chalcopyrite cadmium germanium diarsenide, (110) slab, 8.4 Å slab by HSE06+D3(BJ) → calculated VBM–CBM gap 1.24 eV; vs experiment: bulk CdGeAs2 (I-42d): band gap 0.53 eV
TaNbCN (Imm2), (100) slab, 6.0 Å slab by DFT-PBEsol → calculated VBM–CBM gap 0.00 eV
rhombohedral diindium trioxide, (0001) slab, 9.7 Å slab by HSE06@PBE → calculated VBM–CBM gap 2.84 eV; vs experiment: bulk In2O3 (rhombohedral (corundum-type), from the matched diffraction card and hexagonal indexing, R-3c): optical gap 3.08 eV (powder, UV-visible absorption)
NiW (P4/mmm), (110) slab, 5.6 Å slab by DFT-PBEsol → calculated VBM–CBM gap 0.00 eV